Computed values

crystal	space group	functional	remark	result	lab value
Cs3NiBr5	I4/mcm, #140	DFT-PBE	-	maximum local magnetic moment 1.38 μB; magnetization 0.06 T; min(E_non-FM) − E_FM 0.0 meV per magnetic atom	-
Eu4As2O	I4/mmm, #139	r2SCAN+rVV10	-	maximum local magnetic moment 6.81 μB; magnetization 1.86 T; Fermi-level spin polarization magnitude 97 %; min(E_non-FM) − E_FM 11 meV per magnetic atom	-
FeTiF7	I4_122, #98	r2SCAN+U	-	maximum local magnetic moment 4.09 μB; magnetization 0.00 T; min(E_non-FM) − E_FM -37 meV per magnetic atom	-
Ca2TiReO6	P2_1/c, #14	DFT (r2SCAN)	-	maximum local magnetic moment 1.17 μB	-
Gd3Al2CN3	R3m, #160	DFT (r2SCAN)	-	maximum local magnetic moment 6.98 μB; magnetization 0.00 T; Fermi-level spin polarization magnitude 0.0 %; min(E_non-FM) − E_FM -14 meV per magnetic atom	-
BaLa2CuO5	P4/mbm	DFT-PBE	-	maximum local magnetic moment 0.54 μB; magnetization 0.08 T; min(E_non-FM) − E_FM 0.0 meV per magnetic atom	saturation moment per atom = 0.95 μB (La 422-phase, tetragonal P4/mbm, per Cu atom)
FeCrS3	C2/m, #12	DFT (r2SCAN)	-	maximum local magnetic moment 3.35 μB; magnetization 0.00 T; min(E_non-FM) − E_FM -236 meV per magnetic atom	-
Be2CrF7	Imma, #74	r2SCAN+U	the magnetic order is undecided	maximum local magnetic moment 2.42 μB; magnetization 0.15 T; min(E_non-FM) − E_FM 0.0 meV per magnetic atom	-
Tm2Tc2O7	Fd-3m	DFT (r2SCAN)	4f moments left out	maximum local magnetic moment 1.70 μB; magnetization 0.00 T; min(E_non-FM) − E_FM -45 meV per magnetic atom	-
ZrTc2O6	P-31m, #162	DFT (r2SCAN)	-	maximum local magnetic moment 1.56 μB; magnetization 0.00 T	-
MnO(OH)	Cm	DFT-PBEsol	-	maximum local magnetic moment 3.02 μB; magnetization 0.00 T; min(E_non-FM) − E_FM -119 meV per magnetic atom	-
TlFe3Te3	P6_3/m, #176	r2SCAN+rVV10	-	maximum local magnetic moment 2.61 μB; magnetization 0.52 T; Fermi-level spin polarization magnitude 2 %; min(E_non-FM) − E_FM 10 meV per magnetic atom	-
Pb2CuO3	Ibam, #72	r2SCAN+rVV10	-	maximum local magnetic moment 0.61 μB; magnetization 0.00 T; min(E_non-FM) − E_FM -17.1 meV per magnetic atom	-
TlMnRhSe3	R3m, #160	DFT (r2SCAN)	-	maximum local magnetic moment 4.14 μB; magnetization 0.00 T; min(E_non-FM) − E_FM -131 meV per magnetic atom	-
ScCrB4	Cmmm	DFT (r2SCAN)	-	maximum local magnetic moment 1.46 μB; magnetization 0.00 T; Fermi-level spin polarization magnitude 0.0 %; min(E_non-FM) − E_FM -174 meV per magnetic atom	-
Mn2(SeO3)(SeO4)	R3	r2SCAN+U+rVV10	-	maximum local magnetic moment 4.16 μB; magnetization 0.00 T; min(E_non-FM) − E_FM -70 meV per magnetic atom	-
Mn3Cl8	R-3m	r2SCAN+rVV10	-	maximum local magnetic moment 3.94 μB; magnetization 0.61 T; Fermi-level spin polarization magnitude 100 %; min(E_non-FM) − E_FM 7 meV per magnetic atom	-
ordered Mn2Br2.5Cl2.5	Cm, #8	r2SCAN+rVV10	-	maximum local magnetic moment 4.36 μB; magnetization 0.60 T; min(E_non-FM) − E_FM 5 meV per magnetic atom	-
inverse Heusler Fe2CoGe	-	DFT (r2SCAN)	-	maximum local magnetic moment 2.84 μB; magnetization 1.49 T; Fermi-level spin polarization magnitude 40 %; min(E_non-FM) − E_FM 99.7 meV per magnetic atom	saturation moment per atom = 1.25 μB (polycrystal, 5 K, SQUID magnetometry at 5 T)
Cs2CrCl6	I4/mmm, #139	r2SCAN+U	the magnetic order is undecided	maximum local magnetic moment 2.04 μB; magnetization 0.00 T; min(E_non-FM) − E_FM 0.0 meV per magnetic atom	-
Li2Co3F12	P1, #1	r2SCAN+U	the magnetic order is undecided	maximum local magnetic moment 3.35 μB; magnetization 0.00 T; min(E_non-FM) − E_FM -86 meV per magnetic atom	-
Ba2EuBiO6	Fm-3m, #225	r2SCAN+rVV10	-	maximum local magnetic moment 5.88 μB; magnetization 0.43 T; min(E_non-FM) − E_FM 3 meV per magnetic atom	-
rhombohedral La2CoMnO6	-	r2SCAN+U	-	maximum local magnetic moment 2.76 μB	-
Y2MnSbO7	Imma, #74	r2SCAN+U	the magnetic order is undecided	maximum local magnetic moment 3.42 μB; magnetization 0.00 T; min(E_non-FM) − E_FM -1 meV per magnetic atom	-
TaMnGe	P-62m, #189	DFT-PBE	-	maximum local magnetic moment 2.01 μB; Fermi-level spin polarization magnitude 19 %	-
Ba2TiReO6	Fm-3m, #225	hybrid DFT (HSE06)	-	maximum local magnetic moment 1.36 μB; magnetization 0.00 T; min(E_non-FM) − E_FM -128 meV per magnetic atom	-
CuCdF4	R-3, #148	DFT-PBE	-	maximum local magnetic moment 0.71 μB; magnetization 0.12 T; min(E_non-FM) − E_FM 4 meV per magnetic atom	-
CaCdUF8	I-4m2, #119	DFT (r2SCAN)	the magnetic order is undecided	maximum local magnetic moment 1.71 μB; magnetization 0.14 T; min(E_non-FM) − E_FM 0.0 meV per magnetic atom	-
Li2CrO3	C2/m, #12	DFT (r2SCAN)	-	maximum local magnetic moment 1.64 μB; magnetization 0.00 T; min(E_non-FM) − E_FM -9 meV per magnetic atom	-
Bi2CoFeO6	Pmn2_1, #31	r2SCAN+U	-	maximum local magnetic moment 3.73 μB; magnetization 0.00 T; min(E_non-FM) − E_FM -147 meV per magnetic atom	-
Mn2O3(OH)	P21/m	r2SCAN+U	-	maximum local magnetic moment 3.27 μB; magnetization 0.00 T; min(E_non-FM) − E_FM -28 meV per magnetic atom	-
NaTl2FeF6	Fm-3m, #225	r2SCAN+U	-	maximum local magnetic moment 4.09 μB; magnetization 0.00 T; min(E_non-FM) − E_FM -1 meV per magnetic atom	-